| compound | symmetry | system | measured | theory | volume [Å³ per atom] |
|---|---|---|---|---|---|
| TiNi | Pmma | at 9 GPa | TiNi (P21/m) at ambient pressure: volume = 13.70 Å³/atom (diffraction) | CHGNet 0.3.0 (machine-learned potential) | 12.6 |